Calculations on χ-WCo₃ ((0001) biaxial strain, ε = -2.4%) with MS-PBEl yield a N(E) within ~0.2 eV of EF of 0.616 states/eV per atom, a spin polarization near the Fermi level of 19.78 % and a maximum local spin moment of 0.541 μ_B.
With rev-vdW-DF2, we obtain for SnTaS2Te2 (P3m1) a N(E) within ~0.2 eV of EF of 0.701 states/eV per atom.
With PBEsol+D3(BJ), we obtain for simple cubic Bi a N(E) within ~0.2 eV of EF of 0.509 states/eV per atom and an average vF of 17.84 10⁵ m/s.
With PBEsol+SOC, we obtain for L10 AuAg (P4/mmm) a N(E) within ~0.2 eV of EF of 0.294 states/eV per atom and an average vF of 11.54 10⁵ m/s.
Calculations on Mg3In2Ge3 (Immm) with WC yield a N(E) within ~0.2 eV of EF of 0.394 states/eV per atom.
Calculations on L10 FeNi with GGA-PBEsol yield a N(E) within ~0.2 eV of EF of 0.645 states/eV per atom, an average vF of 4.547 10⁵ m/s, a spin polarization near the Fermi level of -31.22 %, a maximum local spin moment of 2.535 μ_B, a MAE (positive for easy axis) of 0.043 meV per atom and a magnetocrystalline anisotropy energy density (positive for an easy axis) of 0.643 MJ/m³. When FeNi (L1_0, P4/mmm) is measured, the magnetic anisotropy constant is 1.3 MJ/m³ (298 K). When FeNi (alloy, Fm-3m) is measured, the ordered moment is 2.6 μB (for Fe, neutron diffuse scattering).
Calculations on MoReIrGe (F-43m) with rev-vdW-DF2 yield a N(E) within ~0.2 eV of EF of 1.097 states/eV per atom and an average vF of 2.739 10⁵ m/s.
With GGA-PBEsol, we obtain for IrRu5 (Cmmm) (at 9 GPa) a N(E) within ~0.2 eV of EF of 0.936 states/eV per atom.
Calculations on hexagonal Sc₃Co₂Ag₃ (P6̄2m) with r2SCAN meta-GGA yield a N(E) within ~0.2 eV of EF of 0.601 states/eV per atom, a Voigt–Reuss–Hill shear modulus of 38.43 GPa, a modulus of elasticity (Hill average) of 102.5 GPa, an elastic stiffness coefficient c11 of 166.7 GPa, an elastic stiffness coefficient c12 of 81.81 GPa and an elastic stiffness coefficient c13 of 79.17 GPa.
With r2SCAN meta-GGA, we obtain for monoclinic Fe₂CoPt₃ (P2/m) a N(E) within ~0.2 eV of EF of 0.605 states/eV per atom, a spin polarization near the Fermi level of -57.30 % and a maximum local spin moment of 3.336 μ_B.
Calculations on tetragonal PtNi₃ (I4/mmm) with r2SCAN+rVV10 yield a N(E) within ~0.2 eV of EF of 1.179 states/eV per atom, a spin polarization near the Fermi level of -77.58 % and a maximum local spin moment of 0.858 μ_B.
With optPBE-vdW, we obtain for rhombohedral Ag₂Te₃ (R3̄m) a N(E) within ~0.2 eV of EF of 0.602 states/eV per atom.
Calculations on monoclinic Cu₂HgSnSTe₃ (Cm) (+1% strain applied along the [010] axis) with GGA-PBEsol yield a N(E) within ~0.2 eV of EF of 0.081 states/eV per atom, a strain-induced change in total energy of 0.437 meV per atom and a uniaxial stress (+ tensile, − compressive) of 0.587 GPa.
Calculations on cubic CO₂ (Fm3̄m) with HSE06 hybrid DFT yield a N(E) within ~0.2 eV of EF of 0.429 states/eV per atom and an average vF of 4.536 10⁵ m/s.
With optB88-vdW, we obtain for fluorite-type PtSn2 (Fm-3m) (+0.75% biaxial strain in the (111) plane) a N(E) within ~0.2 eV of EF of 0.380 states/eV per atom, an average vF of 8.772 10⁵ m/s, a strain-induced change in total energy of 0.928 meV per atom and a direction-averaged in-plane stress σip (positive for tension) of 0.819 GPa.
With GGA-PBEsol, we obtain for UCoSb2 (P4/nmm) (remark: not the ground state) a N(E) within ~0.2 eV of EF of 2.028 states/eV per atom, a spin polarization near the Fermi level of 52.36 %, a Voigt–Reuss–Hill shear modulus of 41.81 GPa, a modulus of elasticity (Hill average) of 110.8 GPa, an elastic stiffness coefficient c11 of 177.9 GPa and an elastic stiffness coefficient c12 of 107.8 GPa.